How well do first-principles methods describe K3In(IO3)6 (P-1)?

Volume. Calculations give 16.76 Å³/atom with r2SCAN. In the lab it is 16.76 Å³/atom (293 K, diffraction).